A nanosheet of ordered MoS<sub>1.5</sub>Se<sub>0.5</sub> was studied in WC, where its ionization potential equals 5.67 eV. Within PBEsol, orthorhombic TaNbCN [Pmm2] is found to have a density of states N(E) averaged over approximately E<sub>F</sub> ± 0.4 eV of 0.502 states/eV per atom. Within HSE06, tetragonal LaGdPt<sub>2</sub>Bi<sub>2</sub> [P-4m2] is found to have a maximum local spin moment of 6.923 μB. Within r2SCAN, the In<sub>Si</sub> defect (site 3 of 5) in 15R-SiC [R3m] (1 in 20) (remark: doubtful: the moment doesn't fit the electron count, so bands are partly filled on this k-mesh) is found to have a net spin magnetic moment per cell of 0.778 μB and a maximum local spin moment of 0.144 μB. The (010) face of orthorhombic AuCuSn<sub>2</sub> [Pnnm] (3.6 Å film) was studied in rev-vdW-DF2 (remark: doubtful: it includes the strain energy of another functional's geometry), where its surface energy σ equals 0.68 J m-2. Within PBE, Sn substituting for Al in InAlSb2 [P3m1] (under -1.2% of biaxial strain in the (0001) plane, 1 in 9) (remark: doubtful) is found to have an energy of substitution of 0.79 eV. Within PBE, MgSc2Al [Fm-3m] is found to have a density of states N(E) averaged over approximately E<sub>F</sub> ± 0.2 eV of 0.657 states/eV per atom and an average electron speed at the Fermi level of 3.107 10⁵ m/s. Within PBE, PtTe [R-3m] is found to have a cell volume per atom of 23.7 Å^3/atom. Experiment gives it a volume of 22.65 Å³/atom (diffraction). Within r2SCAN+D3(BJ), a nanosheet of orthorhombic Sb<sub>2</sub>Se<sub>3</sub> [Pnma] (3 layers) is found to have an ionization potential of 5.13 eV. In the lab, Sb2Se3 (orthorhombic, Pbnm setting, Pnma) shows an ionisation energy of 5.13 eV ((100) face, XPS valence band edge and secondary electron cut-off). Within PBE, the Va<sub>Pb</sub><sup>0</sup> defect in cubic PbSn [F-43m] (32-atom cell) is found to have a mean outward relaxation of the nearest neighbours around the defect of -0.845 Å and a maximum atomic displacement in the host lattice of 0.845 Å. Within MACE-MPA-0 (machine-learned potential), hexagonal Sn<sub>3</sub>Ge<sub>3</sub>P<sub>5</sub>N<sub>3</sub> [P-6] (remark: doubtful: it relaxed to a cell whose proportions differ from the given one's by over 8%) is found to have a bulk modulus B of 38 GPa. Within PBE0@PBE, a nanosheet of monoclinic ordered Cd<sub>0.5</sub>Zn<sub>0.5</sub>Cl<sub>2</sub> [P2/m] (3 layers) is found to have an ionization potential of 9.20 eV.